Calculated properties

rhombohedral Ga1 In1 O3 (space group #155), +3% (10-10) biaxial strain / DFT-PBEsol / energy relative to the unstrained cell 16.40 meV/atom / mean in-plane stress, positive in tension 7.832 GPa
Sn3Zn2O5 (space group R-3m) / MACE-MPA-0 (machine-learned potential) / volume 14.0 Å³ per atom
cubic Al1 Fe2 W1 (space group #225) / SevenNet-0 (machine-learned potential) (remark: not the ground state; without LO-TO splitting) / top optical phonon 321 cm⁻¹
cubic O6 Pb1 Sr1 Ti2 (space group #225) / DFT-PBE / shear modulus (Hill average) 99.05 GPa / Young's modulus (Hill average) 249.4 GPa / elastic constant C11 297.9 GPa / elastic constant C12 109.6 GPa / elastic constant C44 102.5 GPa
YCd4PO4 (space group P4/mmm), +0.8% biaxial strain in the (001) plane / rev-vdW-DF2 (remark: doubtful: it includes the strain energy of another functional's geometry) / energy relative to the unstrained cell 3.002 meV/atom
cubic PbZrO$_{3}$ / DFT-PBE / Poisson's ratio (Hill average) 0.285 / longitudinal speed of sound in a polycrystal 5.762 km/s / transverse speed of sound in a polycrystal 3.159 km/s / elastic Debye temperature 429.3 K
tetragonal Al3 As3 Ca2 (space group #99) / DFT (LDA) / density of states within about 0.2 eV of the Fermi level 0.243 states/eV per atom
hexagonal Mo1 Te4 Ti1 (space group #187), [1-100], [11-20] shear strain component = +2.25% / rev-vdW-DF2 / mean distance to the nearest neighbour 2.751 Å / shortest distance from Mo to its first shell of neighbours 2.739 Å / longest distance from Mo to its first shell of neighbours 2.755 Å
ZnSiN2 (space group R-3m), -2% biaxial strain in the (0001) plane / DFT-PBE (remark: without LO-TO splitting) / top optical phonon 734 cm⁻¹
hexagonal Li1 Pt1 (space group #187) / DFT-r2SCAN / density of states within about 0.2 eV of the Fermi level 0.292 states/eV per atom / mean Fermi velocity 9.167 10⁵ m/s
HfZr3CN3 (space group Amm2), -3.6% uniaxial strain along [001] / DFT-r2SCAN / computed band gap 0.00 eV
TiAgAl2 (space group R3m) / DFT-PBE / density of states within about 0.2 eV of the Fermi level 0.687 states/eV per atom / mean Fermi velocity 2.900 10⁵ m/s / Drude plasma energy (mean over directions) 3.581 eV / Drude plasma energy (in the basal plane) 4.144 eV / Drude plasma energy (along c) 2.034 eV / resistivity times mean free path, ρλ (mean over directions) 17.35 10⁻¹⁶ Ω m²
monoclinic Ba2 F3 N3 Ti2 (space group #8) / PET-MAD-S 1.6 (machine-learned potential) / bulk modulus 79 GPa
trigonal O2 Ti1 (space group #152) / GFN1-xTB (tight binding) / volume 17.0 Å³ per atom [measured: O2 Ti1 (P42/mnm): volume 10.41 Å³/atom (diffraction)]
trigonal Re1 S2 Se2 Sn1 (space group #156) / PBE+D3(BJ) / density 6.977 g/cm³ / mean distance to the nearest neighbour 2.545 Å / lattice constant a 3.488 Å / lattice constant c 11.90 Å / mean distance from the Sn site to its 6 nearest neighbours 2.642 Å
orthorhombic Ni1 Pd2 Rh1 (space group #25), same cell size and shape as CoPd$_{2}$Ni / optB88-vdW / computed band gap 0.00 eV
Pd / DFT-PBE / elastic constant C44 63.71 GPa / Poisson's ratio (Hill average) 0.382 / longitudinal speed of sound in a polycrystal 4.425 km/s / transverse speed of sound in a polycrystal 1.937 km/s / elastic Debye temperature 262.2 K [measured: C44 71.1 GPa (single crystal), Poisson's ratio 0.3893 (cubic, 298 K), longitudinal speed of sound 4540 m/s, or 4.54 km/s (fcc, 293 K), transverse speed of sound 2.005 km/s (cubic, 0 K), Debye temperature 274 K (fcc)]
cubic Hf3 N4 Ti1 (space group #221) / DFT-r2SCAN / density of states within about 0.2 eV of the Fermi level 0.363 states/eV per atom
Ge2Y2Te5 (space group P-3m1) / rVV10 / energy of formation -0.77 eV per atom
tetragonal Hf1 Se10 Zr4 (space group #87) / SevenNet-0 (machine-learned potential) (remark: without LO-TO splitting) / top optical phonon 188 cm⁻¹
orthorhombic Ge1 Hf2 O8 Sn1 (space group #71) / HSE06@PBE / computed smallest direct gap 3.808 eV
orthorhombic Ir1 Mo1 O5 (space group #38), -2.4% (001) biaxial strain / DFT-r2SCAN / density of states within about 0.2 eV of the Fermi level 0.229 states/eV per atom / energy relative to the unstrained cell 29.64 meV/atom / mean in-plane stress, positive in tension -15.58 GPa
monoclinic In1 N4 Sc2 Y1 (space group #10), uniaxial [001] strain of +1% / DFT-r2SCAN / computed band gap 1.20 eV
monoclinic Ge1 S3 Se3 Sn2 (space group #8), same cell size and shape as ZrSn$_{2}$S$_{3}$Se$_{3}$ / optB88-vdW / hole mass (harmonic mean over directions) 0.731 m_e